First-principles data

When tetragonal Ti₃Co₅Al₂ [P4/mmm] is calculated with GGA-PBEsol, the unit-cell edge length a is 2.908 Å, the cell length c is 14.36 Å, the crystal density is 6.729 g cm⁻³, the average nearest-neighbour interatomic distance is 2.500 Å, the minimum distance from Ti to its nearest neighbors is 2.485 Å and the longest Ti–neighbour distance in the first coordination sphere is 3.019 Å.

We ran r²SCAN on orthorhombic perovskite CaZrO₃ (+0.8% uniaxial strain along [010]) and found that its unit-cell edge length a is 5.771 Å, its b-axis length is 8.086 Å, its cell length c is 5.578 Å, its crystal density is 4.576 g cm⁻³, its average nearest-neighbour interatomic distance is 2.149 Å and its minimum distance from O to its nearest neighbors is 2.095 Å. As measured, CaZrO3 (Pnma) has a = 5.761, b = 8.021, c = 5.594 Å (on the paper's own axes). As measured, unstrained CaZrO3 (perovskite type, Pnma) has a density of 4.621 g/cm³ (X-ray cell volume).

We ran HSE on Al7As4Sb3 [R3] and found that its unit-cell edge length a is 11.01 Å, its cell length c is 10.20 Å, its crystal density is 3.972 g cm⁻³, its average nearest-neighbour interatomic distance is 2.509 Å, its minimum distance from Sb to its nearest neighbors is 2.638 Å and its longest Sb–neighbour distance in the first coordination sphere is 2.658 Å.

We ran GGA-PBEsol on tetragonal NbCo₃Ge₂ [P4/mmm] and found that its unit-cell edge length a is 2.822 Å, its cell length c is 9.288 Å, its crystal density is 9.317 g cm⁻³ and its average nearest-neighbour interatomic distance is 2.459 Å.

We ran r²SCAN+D3(BJ) on monoclinic TaWMoS₆ [Cm] and found that its unit-cell edge length a is 12.23 Å, its b-axis length is 3.231 Å, its cell length c is 9.604 Å, its crystal density is 6.606 g cm⁻³, its average nearest-neighbour interatomic distance is 2.412 Å and its lattice parameter β (conventional cell) is 120.1 degrees.

When monoclinic NbTe2 [C2/m] is calculated with r²SCAN+D3(BJ), the unit-cell edge length a is 14.67 Å, the b-axis length is 3.665 Å, the cell length c is 9.386 Å, the crystal density is 7.328 g cm⁻³, the average nearest-neighbour interatomic distance is 2.741 Å and the lattice parameter β (conventional cell) is 110.3 degrees. Measurements on it find a = 19.436, b = 3.645, c = 9.327 Å (single crystal, 295 K, single-crystal XRD, on the paper's own axes) and a density of 7.6 g/cm³.

When rhombohedral Bi₂Se₃ (-1.5% uniaxial strain along [1-100]) is calculated with HSE06+D3, the unit-cell edge length a is 4.091 Å, the cell length c is 29.67 Å, the crystal density is 7.514 g cm⁻³, the average nearest-neighbour interatomic distance is 2.873 Å, the minimum distance from Bi to its nearest neighbors is 2.826 Å and the longest Bi–neighbour distance in the first coordination sphere is 3.064 Å. Measurements on unstrained Bi2Se3 (R-3m) find a = 4.14, c = 28.59 Å. Measurements on unstrained Bi2Se3 (tetradymite, R-3m) find a density of 7.51 g/cm³.

We ran r²SCAN+D3(BJ) on monoclinic C₂H₄Sb₄ [Cc] and found that its unit-cell edge length a is 6.785 Å, its b-axis length is 15.93 Å, its cell length c is 7.483 Å, its crystal density is 4.286 g cm⁻³, its average nearest-neighbour interatomic distance is 1.664 Å and its lattice parameter β (conventional cell) is 99.18 degrees.

When trigonal InAl₅SbAs₅ [P3m1] (at 4 GPa) is calculated with HSE, the unit-cell edge length a is 4.038 Å, the cell length c is 19.97 Å, the crystal density is 4.393 g cm⁻³, the average nearest-neighbour interatomic distance is 2.445 Å, the minimum distance from Al to its nearest neighbors is 2.414 Å and the longest Al–neighbour distance in the first coordination sphere is 2.548 Å.

When orthorhombic SrLaCuS₃ [Cmcm] (-0.8% uniaxial strain along [010]) is calculated with r²SCAN, the unit-cell edge length a is 4.062 Å, the b-axis length is 12.87 Å, the cell length c is 10.88 Å, the crystal density is 4.511 g cm⁻³, the average nearest-neighbour interatomic distance is 2.549 Å and the minimum distance from La to its nearest neighbors is 2.866 Å.

We ran r²SCAN on RaSr2PdO5 [Immm] (+0.8% uniaxial strain along [010]) and found that its unit-cell edge length a is 3.985 Å, its b-axis length is 6.081 Å, its cell length c is 11.69 Å, its crystal density is 6.887 g cm⁻³, its average nearest-neighbour interatomic distance is 2.239 Å and its minimum distance from Ra to its nearest neighbors is 2.986 Å.

When trigonal Mg₂NiO₃ [P3̄m1] is calculated with GGA-PBEsol, the unit-cell edge length a is 2.979 Å, the cell length c is 7.155 Å, the crystal density is 4.690 g cm⁻³ and the average nearest-neighbour interatomic distance is 2.089 Å.

We ran rev-vdW-DF2 on monoclinic SOI₂ [P2₁/m] and found that its unit-cell edge length a is 4.132 Å, its b-axis length is 13.11 Å, its cell length c is 4.357 Å, its crystal density is 4.263 g cm⁻³, its average nearest-neighbour interatomic distance is 2.044 Å and its lattice parameter β (conventional cell) is 94.70 degrees.

We ran r²SCAN on rhombohedral CaZrNi₂Sb₂ [R3m] and found that its unit-cell edge length a is 4.379 Å, its cell length c is 22.07 Å, its crystal density is 6.688 g cm⁻³ and its average nearest-neighbour interatomic distance is 2.603 Å.

We ran HSE on monoclinic In₃AlGaP₂As₃ [Pm] (-0.8% uniaxial strain along [001]) and found that its unit-cell edge length a is 7.168 Å, its b-axis length is 4.146 Å, its cell length c is 16.98 Å, its crystal density is 4.837 g cm⁻³, its average nearest-neighbour interatomic distance is 2.493 Å and its minimum distance from Al to its nearest neighbors is 2.435 Å.

We ran HSE06+D3 on n-butane (C₄H₁₀) (-3.6% biaxial strain in the (001) plane) (remark: doubtful: two programs disagree under rVV10) and found that its unit-cell edge length a is 5.426 Å, its b-axis length is 4.933 Å and its cell length c is 7.918 Å. When C4H10 (P21/c) is measured, a = 5.708, b = 5.174, c = 7.87 Å (65 K, neutron powder diffraction, on the paper's own axes).

We ran r²SCAN+D3(BJ) on hexagonal W₂MoSe₆ [P6̄m2] (at 2 GPa) and found that its unit-cell edge length a is 3.278 Å, its cell length c is 19.61 Å, its crystal density is 8.532 g cm⁻³, its average nearest-neighbour interatomic distance is 2.521 Å, its minimum distance from Mo to its nearest neighbors is 2.517 Å and its longest Mo–neighbour distance in the first coordination sphere is 2.517 Å.

When AlN [Fm-3m] is calculated with HSE, the unit-cell edge length a is 4.031 Å, the crystal density is 4.157 g cm⁻³, the average nearest-neighbour interatomic distance is 2.015 Å, the minimum distance from N to its nearest neighbors is 2.015 Å and the longest N–neighbour distance in the first coordination sphere is 2.015 Å. Measurements on it find a = 4.045 Å (powder). Measurements on AlN (hexagonal, P63mc) find a density of 3.26 g/cm³ (theoretical).

We ran HSE on monoclinic InAl₃P₂SbAs [Cm] (-2% biaxial strain in the (100) plane) and found that its unit-cell edge length a is 13.66 Å, its b-axis length is 4.016 Å, its cell length c is 6.975 Å, its crystal density is 4.002 g cm⁻³, its average nearest-neighbour interatomic distance is 2.418 Å and its minimum distance from As to its nearest neighbors is 2.423 Å.

We ran HSE06+D3 on orthorhombic SiSe₂ [Ibam] and found that its unit-cell edge length a is 5.889 Å, its cell length c is 5.852 Å, its crystal density is 3.436 g cm⁻³, its average nearest-neighbour interatomic distance is 2.275 Å, its minimum distance from Si to its nearest neighbors is 2.275 Å and its longest Si–neighbour distance in the first coordination sphere is 2.275 Å. Experiment gives it a = 5.76, b = 6.03, c = 9.76 Å (diffraction, on the paper's own axes) and a density of 3.65 g/cm³.

When tetragonal Mg₂SnSiN₄ [I4̄2m] (+1% uniaxial strain along [001]) is calculated with HSE, the unit-cell edge length a is 4.484 Å, the cell length c is 9.575 Å, the crystal density is 4.337 g cm⁻³, the average nearest-neighbour interatomic distance is 1.880 Å, the minimum distance from N to its nearest neighbors is 1.765 Å and the longest N–neighbour distance in the first coordination sphere is 1.765 Å.

When Ca3Ag2Ga [P4/mmm] is calculated with r²SCAN, the unit-cell edge length a is 3.616 Å, the cell length c is 11.37 Å, the crystal density is 4.534 g cm⁻³, the average nearest-neighbour interatomic distance is 3.178 Å, the minimum distance from Ag to its nearest neighbors is 3.185 Å and the longest Ag–neighbour distance in the first coordination sphere is 3.191 Å.

We ran r²SCAN on trigonal RuCo₂NiAl₂ [P3m1] (at 2.5 GPa) and found that its unit-cell edge length a is 4.045 Å, its cell length c is 4.957 Å, its crystal density is 7.840 g cm⁻³, its average nearest-neighbour interatomic distance is 2.441 Å, its minimum distance from Al to its nearest neighbors is 2.462 Å and its longest Al–neighbour distance in the first coordination sphere is 2.833 Å.

We ran GGA-PBEsol on tetragonal GeSi₅N₈ [I4̄] and found that its unit-cell edge length a is 6.500 Å, its cell length c is 6.546 Å, its crystal density is 3.904 g cm⁻³ and its average nearest-neighbour interatomic distance is 1.750 Å.

When tetragonal RbLi₂CrO₄ [I4̄2m] (spins alternating (001) planes) is calculated with GGA-PBEsol, the unit-cell edge length a is 5.360 Å, the cell length c is 7.236 Å, the crystal density is 3.440 g cm⁻³ and the average nearest-neighbour interatomic distance is 1.927 Å.

We ran r²SCAN on rhombohedral Sc₈TiP₆ [R3̄] (at 1.5 GPa) and found that its unit-cell edge length a is 6.391 Å, its cell length c is 25.16 Å, its crystal density is 3.321 g cm⁻³, its average nearest-neighbour interatomic distance is 2.544 Å and its avg. NN distance at the Ti site (6 neighbors) is 2.553 Å.

When tetragonal CoPt₄ [I4/mmm] (spins alternating (001) planes) is calculated with GGA-PBEsol, the unit-cell edge length a is 2.718 Å, the cell length c is 19.20 Å, the crystal density is 19.65 g cm⁻³ and the average nearest-neighbour interatomic distance is 2.647 Å.

When monoclinic Sc₄SiGe₃ [Cm] (Cm order) is calculated with r²SCAN, the unit-cell edge length a is 8.026 Å, the b-axis length is 7.484 Å, the cell length c is 5.406 Å, the crystal density is 4.689 g cm⁻³ and the average nearest-neighbour interatomic distance is 2.655 Å.

When orthorhombic SnVF₅ [Immm] (spins alternating (001) planes) is calculated with r²SCAN, the unit-cell edge length a is 3.911 Å, the b-axis length is 6.898 Å, the cell length c is 8.439 Å, the crystal density is 3.861 g cm⁻³ and the average nearest-neighbour interatomic distance is 1.991 Å.

When triclinic ZnGaAlSe₃Te [P1] is calculated with GGA-PBEsol, the unit-cell edge length a is 5.619 Å, the b-axis length is 5.638 Å, the cell length c is 6.762 Å, the crystal density is 4.962 g cm⁻³ and the average nearest-neighbour interatomic distance is 2.452 Å.

When monoclinic Ag₂Co₂PtAl₅ [C2/m] is calculated with GGA-PBEsol (remark: doubtful), the unit-cell edge length a is 13.11 Å.

We ran HSE06+D3 on monoclinic C₇H₄BrNO [P2₁] (at 2 GPa) and found that its unit-cell edge length a is 3.655 Å, its b-axis length is 9.272 Å, its cell length c is 8.749 Å, its crystal density is 2.236 g cm⁻³, its average nearest-neighbour interatomic distance is 1.229 Å and its minimum distance from C to its nearest neighbors is 1.077 Å. Measurements on C7H4BrNO (P21) find a = 3.826, b = 9.615, c = 8.996 Å (single crystal, 100 K, single-crystal diffraction, on the paper's own axes).